Computed values

vdW-DF2 predicts that Cu4InSn (#216) has a density of states within about 0.2 eV of the Fermi level of 0.224 states/eV per atom.
HSE06 predicts that MgPb3Sn2S6 (C2/m) (at 4 GPa) has a calculated band gap of 0.26 eV.
HSE03 gives NiAs-type SnCu (P63/mmc) (+2.4% biaxial strain in the (10-10) plane) a volume of 19.4 Å³ per atom. When unstrained SnCu (P63/mmc) is measured, the volume is 19.33 Å³/atom (diffraction).
PBEsol predicts that ordered PtIn0.2Al0.8 (#123) has a lowest optical phonon at the zone centre (negative if imaginary) of 19.47 cm⁻¹.